{"compound": "calcium oxide (CaO)", "experiment": "shear modulus = 81.4 GPa (rock salt, 298 K, Hill average of single-crystal constants, ultrasonic pulse), Young's modulus = 200 GPa (ceramic), C11 = 226.2 GPa (298 K, quoted from Dragoo and Spain), C12 = 62.4 GPa (B1, single crystal, 295 K), C44 = 80.6 GPa (298 K, quoted from Dragoo and Spain)", "method": "PBEsol", "G_VRH [GPa]": 80.29, "Young's modulus (Voigt–Reuss–Hill average) [GPa]": 195.7, "elastic tensor component C11 [GPa]": 229.3, "elastic tensor component C12 [GPa]": 59.28, "elastic tensor component C44 [GPa]": 77.28}
{"compound": "ScCu2GaO4", "space_group": "P-3m1", "method": "MACE-MPA-0 (machine-learned potential)", "remark": "without LO-TO splitting", "highest phonon wavenumber at q = 0 (without LO–TO splitting) [cm-1]": 680}